Formula & Symmetry & Method & Average volume per atom [Å^3/atom] & lab value \\
\hline
monoclinic Hf2Ti3Ge4 & P21/c & r²SCAN & 17 & - \\
triclinic Ba2PbO3 & P-1 & r²SCAN & 22 & - \\
hexagonal SmMn6Ge6 & P6/mmm & r²SCAN & 15 & - \\
Y2Ge2O7 & P41212 & r²SCAN & 13 & volume 13.01 Å³/atom (295 K, diffraction) \\
orthorhombic Cu2GeTe3 & Imm2 & r²SCAN & 27 & - \\
monoclinic SnSe3 & P21/m & rev-vdW-DF2 & 28 & - \\
tetragonal ScMo2Al4 & I4/mmm & r²SCAN & 16 & - \\
Sr15Cu8PdO24 & C2 & HSE & 14 & - \\
ZnMnTi2O6 & R3 & HSE & 11 & - \\
Sb14Te13S8 & R-3 & r²SCAN+rVV10 & 30 & - \\
triclinic Hf8GeSi7 & P-1 & r²SCAN & 17 & - \\
trigonal Mg2B & P-3m1 & r²SCAN & 16 & - \\